HSE06 predicts that the (1 1 0) surface plane of MgHgS2 [#26] (10.6 Å film) has a calculated band gap of 2.63 eV.
HSE06 predicts that Bi3SbO2S4 [#8] has a calculated band gap of 2.02 eV.
HSEsol gives AuCuSn2 [#164] a calculated band gap of 0.00 eV.
LDA predicts that MnP-type WP [Pnma] has a calculated band gap of 0.00 eV. As measured, it has a band gap of 0 eV (a metal, no gap).
r2SCANh gives Ta2Te8ICl [#1] a calculated band gap of 0.70 eV.
HSE06 predicts that the (0 0 1) surface plane of Ba3CaMg [#63] (12.5 Å film) has a calculated band gap of 0.00 eV.
HSE06 predicts that the (0 1 0) surface plane of SnGe2SeTe2 [#8] (4.2 Å film) has a calculated band gap of 1.08 eV.
HSE06 gives the (11-20) surface plane of Hf2ZrNbN4 [#166] (7.9 Å film) a calculated band gap of 0.00 eV.
evGW0@r2SCAN predicts that Ba3WO6 [#148] has a calculated band gap of 4.79 eV.
HSE06 gives the (11-20) surface plane of HfNbCN [#156] (4.7 Å film) a calculated band gap of 0.00 eV.
HSE06 predicts that SrMgH4 [#36] has a calculated band gap of 3.71 eV.
HSE06 gives Sc2Ru3Al [Cmmm] a calculated band gap of 0.00 eV.
HISS gives the (010) surface of Cs2K2OsO4 [C2/m] (12.8 Å film) a calculated band gap of 2.03 eV.
r2SCAN gives the (11-20) surface plane of LaCuS2 [#156] (6.1 Å film) a calculated band gap of 1.61 eV.
HSE06 gives the (10-10) surface plane of BaPt3 [#166] (7.9 Å film) a calculated band gap of 0.00 eV.
HSE06 gives the (1 0 0) surface plane of Ti5Sn [#65] (4.0 Å film) a calculated band gap of 0.00 eV.
PBEsol gives a film with its surfaces parallel to the (001) planes of ScAlN2 (about 8 Å thick ({100} on the underlying cubic axes), with Y for the outermost Sc) a calculated band gap of 0.00 eV.
PBEsol+DMFT predicts that the (100) surface of YMn2GeSi [I4mm] (5.8 Å film) has a calculated band gap of 0.00 eV.
HSE12s gives a two-dimensional (2D) nanosheet of Sb6S4Se2Te3 [#8] (2 layers) a calculated band gap of 0.64 eV.
HSE06 predicts that Ba6ScAl3O12 [#38] has a calculated band gap of 2.86 eV.
HISS predicts that the (11-20) surface plane of LiInSe2 [#166] (11.7 Å film) has a calculated band gap of 2.38 eV. Experiment gives bulk LiInSe2 (Pna21) a band gap of 2.86 eV.
PBEsol+DMFT predicts that TiZrCoSi2 [#22] has a calculated band gap of 0.00 eV.
r2SCAN predicts that the (0 0 1) surface plane of Pt8Sn [#139] (5.9 Å film) has a calculated band gap of 0.00 eV.
r2SCAN+rVV10 predicts that a two-dimensional (2D) nanosheet of HPbOI [#12] (3 layers) has a calculated band gap of 2.50 eV.
HSE06 gives the (100) surface of Fe2CoPt [I-4m2] (7.2 Å film) a calculated band gap of 0.00 eV.
HSE06 gives SnPb2P2Se6 [#143] a calculated band gap of 0.91 eV.
HSE06 gives the (1 0 0) surface plane of Mg3La2Pd2 [#12] (14.4 Å film) a calculated band gap of 0.00 eV.
HSE06 predicts that Ta3Al [#63] has a calculated band gap of 0.00 eV. Experiment gives Ta3Al (phase not stated) a band gap of 0 eV (metallic, no gap).
N12-SX predicts that the (1 0 0) surface plane of RbNa2H3 [#71] (7.6 Å film) has a calculated band gap of 3.32 eV.
LDA gives WMoSiGe3 [#38] a calculated band gap of 0.00 eV.
r2SCAN gives the (11-20) surface plane of Al2PAs [#187] (7.3 Å film) a calculated band gap of 0.00 eV.
HSE12s gives Hf2CuZn6 [#164] a calculated band gap of 0.00 eV.